Calculations on FeB-type NiY with vdW-DF2 yield a cell length a of 7.147 Å, a b lattice parameter of 4.322 Å and a lattice constant c of 5.524 Å. Measurements on it find a = 7.156, b = 4.124, c = 5.515 Å (diffraction, on the paper's own axes).
With BEEF-vdW, we obtain for rhombohedral dipotassium magnesium dicarbonate (K2Mg(CO3)2) [R-3m, rhombohedral] a cell length a of 5.234 Å and a lattice constant c of 17.905 Å. When it is measured, a = 5.155, c = 17.31 Å (298 K, synchrotron powder XRD).
With revPBE+D3, we obtain for scheelite-type SrMoO4 [I41/a] a cell length a of 5.429 Å and a lattice constant c of 12.103 Å. In experiments on it, a = 5.394, c = 12.02 Å (tetragonal).
Calculations on szomolnokite (FeSO4·H2O) [C2/c, monoclinic] with rev-vdW-DF2 yield a cell length a of 6.976 Å, a b lattice parameter of 7.672 Å, a lattice constant c of 7.595 Å and a beta of 116.15 °. Experiment gives it a = 7.086, b = 7.554, c = 7.78 Å (monoclinic kieserite type (alpha), single crystal, 293 K, C2/c setting, single-crystal XRD, on the paper's own axes).
Calculations on AlTa4C3 MAX phase with OFR2 yield a cell length a of 3.120 Å and a lattice constant c of 24.107 Å. In the lab, it shows a = 3.09, c = 23.7 Å (β).
With PBEsol, we obtain for B1 lithium chloride a cell length a of 5.064 Å. In experiments on it, a = 5.14 Å (298 K).
Calculations on cubic SnMnCo2 [Fm-3m, cubic] with B3LYP yield a cell length a of 6.213 Å. Measurements on SnMnCo2 (Fm-3m) find a = 6 Å (L2_1 full Heusler).
With PBE+U, we obtain for monoclinic V4Ba2Te3O18 [C2/c, monoclinic] a cell length a of 20.469 Å, a b lattice parameter of 5.785 Å, a lattice constant c of 14.902 Å and a beta of 99.23 °.
Calculations on 1T-titanium(IV) selenide [P-3m1, trigonal] with PBE yield a cell length a of 3.541 Å and a lattice constant c of 6.729 Å. When TiSe2 (P-3m1) is measured, a = 3.534 Å.
Calculations on HgSO4 [Pmn21] with RPBE (remark: it relaxed far from the starting structure) yield a cell length a of 6.416 Å, a b lattice parameter of 6.020 Å and a lattice constant c of 5.684 Å. In experiments on it, a = 6.572, b = 4.778, c = 4.812 Å (diffraction, on the paper's own axes).
Calculations on pyrochlore silver metaantimonate with vdW-DF3-opt2 yield a cell length a of 10.349 Å. As measured, it has a = 10.32 Å (pyrochlore type, X-ray powder diffraction).
With B3LYP, we obtain for orthorhombic V4Ag11KO16 [Pbca, orthorhombic] a cell length a of 10.430 Å, a b lattice parameter of 18.054 Å and a lattice constant c of 10.849 Å.
With r²SCANh, we obtain for monoclinic tetrahydroxydiborane (H4B2O4) [P21/c, monoclinic] a cell length a of 7.443 Å, a b lattice parameter of 7.644 Å, a lattice constant c of 7.059 Å and a beta of 116.44 °.
Calculations on orthorhombic NiLu [Pnma, orthorhombic] with BEEF-vdW yield a cell length a of 6.927 Å, a b lattice parameter of 4.123 Å and a lattice constant c of 5.369 Å.
With AM05, we obtain for LuNi2B2C [I4/mmm] a cell length a of 3.429 Å and a lattice constant c of 10.455 Å. Experimentally, it has a = 3.464, c = 10.631 Å (diffraction).
Calculations on cubic tricopper nitride (Cu3N) [Pm-3m, cubic] with PBEsol yield a cell length a of 3.765 Å. When it is measured, a = 3.82 Å (anti-ReO3).